Simulation summary

Task: estimate the strained cells' stresses (r2SCAN+rVV10) result for Cd$_2$SeS [#122] (temperature: 300, bands: hse06, carriers: electrons, doping: 19).
Answer: longitudinal elastic constant supplied to AMSET 79 GPa

Q: What does the Bethe-Salpeter equation (on r2SCAN's bands) give for LiZn$_2$InS$_4$ [#121]?
A: The Bethe-Salpeter binding energy E$_b$ of the first singlet exciton is 0.123 eV, the lowest bright exciton oscillator strength for optimally polarised light is 0.59 per nm³, the total oscillator strength of the lowest bright exciton is 0.40 per nm³, the splitting between the lowest singlet and the first non-dark singlet is 0.000 meV and the energy of the first bright exciton relative to the lowest singlet exciton is 0.000 meV.

Q: What does a fit to the RPA's screening (on r2SCAN's bands) give for AgGa$_3$As$_2$Se$_2$ [#115]?
A: The range-separation parameter is 1.20 Å⁻¹.

Q: What does r²SCAN give for the (511) surface plane of GaMo$_4$Se$_4$S$_4$ [#216]?
A: The surface formation energy is 0.58 J m⁻².

Q: What does r²SCAN give for Zr$_2$Pd$_2$Au [#63]?
A: The average volume per atom is 18.3 A^3/atom.

Task: estimate the HSE06 result for MgAl$_2$O$_4$ [#11].
Answer: computed energy gap 6.52 eV

Q: What does r²SCAN give for Cu2HgSiSeS3 [Cm]?
A: The heat of formation is -0.46 eV/atom.

Q: What does Boltzmann equation in the hybrid HSE06 give for BaSr$_2$Y$_2$Cu$_2$PtO$_{10}$ [#12] (temperature: 300)?
A: The avg. phonon linewidth/frequency (300 K, BTE, HSE06) is 10.15 %.

Task: estimate the r2SCAN+rVV10 result for BiRuTe [#14].
Answer: heat of formation -0.23 eV/atom

Q: What does r²SCAN give for BaMn$_2$Ge$_2$ [#139]?
A: The net magnetic moment μ is 0.00 Bohr magnetons per atom.

Task: estimate the HSE06 result for pseudobrookite-type Sc$_2$TiO$_5$.
Answer: BTE-calculated a-axis lattice thermal conductivity κ$_L$ at T = 300 K at the HSE06 level 9.54 W/m-K, bb component of the lattice thermal conductivity tensor at 300 K (BTE with HSE06 force constants) 8.49 W/m-K, κ$_L$ along c at 300 K (HSE06, phonon BTE) 9.61 W/m-K, phonon mean free path at 50% cumulative lattice thermal conductivity at 300 K (BTE, HSE06) 37.2 nm, κ$_L$,avg (300 K, isotopically pure, BTE, HSE06) 9.23 W/m-K and τ$_{4ph}$⁻¹/τ$_{tot}$⁻¹ for heat-carrying phonons at T = 300 K (HSE06, Boltzmann equation) 7.0 %

Q: What does r2SCAN, for the best-conducting or the mean polarisation give for CoHf$_6$N$_4$ [#63] (remark: above a zero of ε1 at 3.44 eV that is too damped to count)?
A: The lowest plasmon energy (best-conducting or mean polarization) is 18.85 eV.

Task: estimate the r²SCAN result for TlFeF$_6$ [#148].
Answer: heat of formation -2.29 eV/atom

Task: estimate the r²SCAN result for LuCu$_4$In [#216].
Answer: average volume per atom 14.9 A^3/atom

Q: What does r2SCAN, from the Fermi surface give for A15 Zr3Au [Pm-3n]?
A: The mean plasma frequency is 3.67 eV.

Q: What does Boltzmann equation in r2SCAN+U give for 3R-CuFeO$_2$?
A: The wave-like tunneling fraction of the lattice thermal conductivity at 300 K from the Boltzmann transport equation with r2SCAN+U is 1.00 % and the mean phonon Γ/ω at 300 K (r2SCAN+U BTE) is 2.00 %.

Task: estimate the HSE06, on the structure from r2SCAN+U result for Mn$_5$V$_4$O$_{12}$ [#15].
Answer: optical dielectric constant 4.73

Q: What does r²SCAN give for Ni$_7$Ge$_4$ [#44]?
A: The heat of formation is -0.24 eV/atom.

In experiments on AgGaSeS (alloy, I-42d), the band gap is 2.33 eV (nanostructure, UV-vis absorption edge extrapolation).
Q: What does HSE06 give for AgGaSeS [#9]?
A: The computed energy gap is 1.85 eV.

Task: estimate the strained cells' stresses (r2SCAN) result for wurtzite-stannite Cu$_2$CdSiS$_4$.
Answer: longitudinal elastic constant supplied to AMSET 121 GPa

Q: What does r²SCAN give for YIrGe [#62]?
A: The average volume per atom is 18.8 A^3/atom.

Task: estimate the r2SCAN0 result for Ba$_4$Pt$_3$O$_9$ [#1].
Answer: net magnetic moment μ 0.00 Bohr magnetons per atom

Q: What does PBEsol give for the (015) surface plane of NbPt$_2$ [#71]?
A: The surface formation energy is 2.60 J m⁻².

Task: estimate the r2SCAN+rVV10 result for Te$_2$Se$_3$Br [#2].
Answer: average volume per atom 31.7 A^3/atom

Task: estimate the r2SCANh result for BaTi5O11 [P21/c].
Answer: heat of formation -3.41 eV/atom

Task: estimate the r²SCAN result for Nd2Ta3Si4 [P21/c].
Answer: phonon-limited resistivity along the most conductive direction at 300 K 57.67 μΩ cm

Task: estimate the r²SCAN result for Sr$_3$TiNb$_4$O$_{15}$ [#7].
Answer: average volume per atom 13.4 A^3/atom

Task: estimate the r2SCAN+U result for Mg2Ni2Ta2O9 [P-3c1].
Answer: bulk elastic modulus 179 GPa

Task: estimate the r²SCAN result for double perovskite Sr$_2$CaTeO$_6$.
Answer: heat of formation -2.62 eV/atom

Task: estimate the r2SCAN+D4 result for AsSeS [#14].
Answer: bulk elastic modulus 15 GPa

Q: What does r2SCAN, for the best-conducting or the mean polarisation give for La$_2$Te [#166] (remark: above a zero of ε1 at 0.17 eV that is too damped to count)?
A: The lowest plasmon energy (best-conducting or mean polarization) is 6.09 eV.

Q: What does HSE06, on the structure from r2SCAN+U, of the electrons alone, at long wavelengths give for TiV$_3$O$_9$ [#12]?
A: The refractive index (RI) is 2.429 and the optical anisotropy Δn is 0.506.